Computed values

Crystal, Symmetry, experiment, Theory, Remark, Highest zone-center phonon frequency [cm-1]
Nb₂CuO₆, "P2₁/c, No. 14", -, r2SCAN+U, without LO-TO splitting, 878
Ta₂CdO₆, "Pmn2₁, No. 31", -, r2SCANh, without LO-TO splitting, 950
WIrSrKO₆, "F4̄3m, No. 216", -, r2SCAN+U, without LO-TO splitting, 870
TiZrO₄, "I4₁/a, No. 88", "TiZrO4 (alloy, Pbcn): highest zone-centre phonon = 799 cm⁻¹ (Raman spectroscopy)", r2SCAN, without LO-TO splitting, 779
M-TaYO₄, "C2/c, No. 15", "highest zone-centre phonon = 825 cm⁻¹ (powder, Raman at room temperature)", r2SCAN, without LO-TO splitting, 820
TiCu₂Na₄GeO₈, "P1̄, No. 2", -, r2SCAN+U, without LO-TO splitting, 643
Ti₄Fe₃CaO₁₂, "Im3̄, No. 204", -, r2SCAN+U, without LO-TO splitting, 748
rucklidgeite (Bi₂PbTe₄), "R3̄m, No. 166", -, r2SCAN+rVV10, without LO-TO splitting, 143
rhombohedral TiBaO₃, -, "highest zone-centre phonon = 522 cm⁻¹ (single crystal, Raman scattering)", r2SCAN, without LO-TO splitting, 541
Ta₂Ba₂O₇, "Cmcm, No. 63", -, r2SCAN, without LO-TO splitting, 866
orthorhombic HfSrO₃, "Pnma, No. 62", -, r2SCAN, without LO-TO splitting, 814
ScLi₂Cs₃F₈, "P3̄m1, No. 164", -, r2SCAN, without LO-TO splitting, 609
Ta₂Lu₃NaRb₄O₁₂, "C2, No. 5", -, r2SCANh, without LO-TO splitting, 720
Sr3TiGeO7, I4mm, -, r2SCAN, without LO-TO splitting, 698
Zn₂I₅Cl, "Pmma, No. 51", -, r2SCANh, without LO-TO splitting, 301
AlIn₂CuO₅, "P6̄m2, No. 187", -, r2SCAN, without LO-TO splitting, 749
Re₂LuPr₂CsO₁₂, "R3̄, No. 148", -, r2SCAN0, without LO-TO splitting, 964
Al₂ZnGeN₄, "I4̄2m, No. 121", -, r2SCAN, without LO-TO splitting, 747
Nb₄HfO₈, "P6₃/mmc, No. 194", -, HSE06, without LO-TO splitting, 732
SmY2Ta3O12, P2/c, -, r2SCAN, without LO-TO splitting, 829
BaPt, Fm-3m, -, HSE06, without LO-TO splitting, 69
Ta₂Ba₃O₅N₂, "Cmc2₁, No. 36", -, r2SCANh, without LO-TO splitting, 952
keatite (SiO2), P43212, SiO2 (P42/mnm): highest zone-centre phonon = 966.2 cm⁻¹ (Raman), r2SCAN, without LO-TO splitting, 1244
Nb₄Li₂O₁₁, "Cc, No. 9", -, HSE06, without LO-TO splitting, 923